First-principles data

Calculations on AgBF4 (Cmcm) with DFT-r2SCAN yield a volume of 13.4 Å³/atom. Experimentally, AgBF4 (Pnma) has a volume of 12.09 Å³/atom (diffraction).
With MACE-MPA-0 (machine-learned potential), we obtain for AuAl2Bi2 (C2/c) a bulk modulus of 55 GPa.
With DFT (LDA), we obtain for ZnTe (F-43m) (-4.5% uniaxial strain along [110], other dimensions held) a calculated smallest direct gap of 0.830 eV. Experiment gives unstrained ZnTe (cubic, F-43m) a band gap of 2.26 eV (300 K).
Calculations on HfZrMo4N6 (P312) with PET-OMAD-S (machine-learned potential) yield a formation energy of -0.92 eV/atom.
Calculations on AuPbO2 (P63/mmc) (-1.6% uniaxial strain along [0001]) with DFT-PBE yield a lattice constant a of 3.790 Å, a lattice constant c of 12.24 Å, a density of 9.514 g/cm³, a mean distance to the nearest neighbour of 2.100 Å, a shortest distance from O to its first shell of neighbours of 1.988 Å and a longest distance from O to its first shell of neighbours of 1.988 Å.
With DFT-PBE, we obtain for SnSi4 (R-3m) (+1.2% equibiaxial strain in (10-10)) a lattice constant c of 50.18 Å, a density of 3.246 g/cm³, a mean distance to the nearest neighbour of 2.424 Å, a shortest distance from Sn to its first shell of neighbours of 2.543 Å, a longest distance from Sn to its first shell of neighbours of 2.649 Å and a strain normal to the (10-10) plane of -0.654 %.
With optB88-vdW, we obtain for HfTaTi2Si4 (Pmmm) a density of states within about 0.2 eV of the Fermi level of 0.559 states/eV per atom.
With DFT-PBE, we obtain for CdMgAl4O8 (F-43m) (remark: doubtful) a hole mass (harmonic mean over directions) of 1.070 m_e.
With DFT-PBE, we obtain for Ti2TaNbSi2Ge2 (Pmm2) a density of states at the Fermi level of 0.503 states/eV per atom.
Calculations on Ge3C (P-4m2) (+1.2% shear, axes [100] and [001]) with GFN1-xTB (tight binding) yield a calculated band gap of 0.00 eV.
With SCAN, we obtain for In3GaSb4 (P-43m) a formation energy of -0.16 eV/atom.
Calculations on wurtzite AlN (+2.4% equibiaxial strain in (0001)) with PBE+D4 yield a calculated band gap of 3.76 eV. As measured, unstrained AlN (adamantine, P63mc) has a band gap of 6.2 eV (300 K).
With DFT-PBE, we obtain for TiZr2VN4 (P4mm) a magnetic moment of 0.16 μB/atom.
Calculations on ZrHf3O8 (P2/m) (on the lattice of ZrTi3O8) with DFT-PBE yield a mean distance to the nearest neighbour of 2.032 Å and a mean distance from the Hf site to its 6 nearest neighbours of 2.033 Å.
With DFT-PBE, we obtain for HfVCN (R3m) a formation energy of -0.99 eV/atom.
With LDA (VWN), we obtain for a 2D form of Sc2Se2Te a calculated smallest direct gap of 1.067 eV.
With DFT-r2SCAN, we obtain for forsterite (Mg2SiO4) (Pnma) a lattice constant a of 10.16 Å, a lattice constant b of 5.962 Å, a lattice constant c of 4.748 Å, a density of 3.249 g/cm³, a mean distance to the nearest neighbour of 1.754 Å and a shortest distance from Mg to another atom of 2.042 Å. As measured, Mg2SiO4 (Pnma) has a = 10.201, b = 5.984, c = 4.755 Å (diffraction, on the paper's own axes) and a density of 3.21 g/cm³ (olivine).
With DFT-r2SCAN, we obtain for Be (P63/mmc) a volume of 7.9 Å³/atom. Experiment gives it a volume of 8.11 Å³/atom (diffraction).
Calculations on HfSiC2 (P63mc) (-0.8% equibiaxial strain in (0001)) with PET-MAD-S 1.6 (machine-learned potential) yield an energy relative to the unstrained cell of 1.757 meV/atom and a mean in-plane stress, positive in tension of -2.718 GPa.
With PET-MAD-S 1.6 (machine-learned potential), we obtain for clausthalite (PbSe) (ε = +1.6% along [110], all other strain components zero) a lowest optical phonon at the zone centre (negative if imaginary) of 27.43 cm⁻¹.
Calculations on ZnGeN2 (P-6m2) (fixed ZnSiN2 cell) with rVV10 yield a density of states within about 0.2 eV of the Fermi level of 0.364 states/eV per atom and a mean Fermi velocity of 3.566 10⁵ m/s.
Calculations on Co2PtNi2 (R3m) (+1.2% equibiaxial strain in (11-20)) with EAM (force field) yield an energy relative to the unstrained cell of 2.994 meV/atom and a mean in-plane stress, positive in tension of 3.370 GPa.
With DFT-PBEsol, we obtain for SrSbBr (Fdd2) (on the lattice of BaSbBr) a mean distance to the nearest neighbour of 3.070 Å and a mean distance from the Sr site to its 8 nearest neighbours of 3.479 Å.
Calculations on Ag2ZnFeF7 (Ima2) with DFT-r2SCAN yield a magnetic moment of 0.00 μB/atom.
Calculations on Hf2SSe2Te (Cm) with DFT (LDA) (remark: doubtful: it includes the strain energy of another functional's geometry) yield a formation energy of -1.33 eV/atom.
Calculations on a 2D form of CdZnBr4 (fixed CdZnCl4 cell) with DFT-PBE yield a calculated smallest direct gap of 3.371 eV.
Calculations on In2GaAl3As6 (Cm) (+2% equibiaxial strain in (010)) with DFT-PBE yield a longest distance from Ga to its first shell of neighbours of 2.559 Å and a strain normal to the (010) plane of -1.073 %.
Calculations on RuCuAl12 (Amm2) (external pressure of 2.5 GPa) with DFT-PBEsol yield a density of states within about 0.4 eV of the Fermi level of 0.408 states/eV per atom.
Calculations on MoW2S9 (Cmmm) (external pressure of 4 GPa) with DFT-r2SCAN yield a calculated band gap of 0.00 eV.
Calculations on Sn3SiO8 (R-3) (+2.4% equibiaxial strain in (0001)) with mBJ (remark: doubtful) yield a hole mass (harmonic mean over directions) of 2.232 m_e.
Calculations on a sheet of TiSn2Se6 (+3% uniaxial strain along a shortest lattice vector, other dimensions held) with DFT-PBE yield an electron affinity of 5.74 eV.
Calculations on ScSi2TaO8 (I-4m2) with MACE-MPA-0 (machine-learned potential) yield a volume of 10.8 Å³/atom.